First-principles data

CuMnTiS4 [Imma] by DFT-r2SCAN → rigidity modulus 34 GPa, elastic modulus 91 GPa
K3Y(BO3)2 [Pnnm] by DFT-r2SCAN → bulk modulus B_0 77 GPa
barium copper tin sulfide [P3_121] by DFT-r2SCAN → rigidity modulus 28 GPa, elastic modulus 72 GPa
MgZn2S3 [Cmc2_1], temperature: 300, grain: 20, mass of: Mg, mass: 9.0 by Boltzmann equation in r2SCAN, with Mg's mass set to 9 → r2SCAN Boltzmann-transport lattice thermal conductivity κ_lat at 300 K, averaged over x, y and z, with the mass of one element artificially changed 14.26 W m⁻¹ K⁻¹, phonon thermal conductivity κ_ph in the highest-κ direction at 300 K, from the Boltzmann equation with r2SCAN and a modified mass for one element 15.49 W m⁻¹ K⁻¹, lattice thermal conductivity along the least conductive direction at 300 K (BTE, r2SCAN, one element's atomic mass modified) 13.24 W m⁻¹ K⁻¹, ratio of κ_ph along the most conductive direction to that along the least conductive at 300 K with one element assigned a different mass (Boltzmann transport, r²SCAN meta-GGA) 1.17, isotopically pure average lattice thermal conductivity at 300 K (r2SCAN, BTE, one element's mass changed) 14.80 W m⁻¹ K⁻¹, mean relative phonon linewidth at 300 K (BTE, r2SCAN, one element's mass changed) 1.05 %
InCrCl6 [C2] by r2SCAN, with HSE06's ε∞ → max. k_t² 0.2 %, highest longitudinal piezoelectric g constant 42.3 mV m/N, maximum energy harvesting figure of merit e31,f²/ε 0.2 GPa, maximum thickness-shear electromechanical coupling coefficient k² 0.7 %
cubic dysprosium(III) oxide by PBE0 → static k value 12.6 [lab value: static permittivity 14]
Tm2MgGe2 [P4/mbm], (310)-oriented surface by DFT-r2SCAN → WF 3.72 eV
titanite-type CaGe2O5 [C2/c] by r2SCANh → mean atomic volume 11.3 Å³/atom [lab value: CaGe2O5 (P1): volume 11.28 Å³/atom (diffraction)]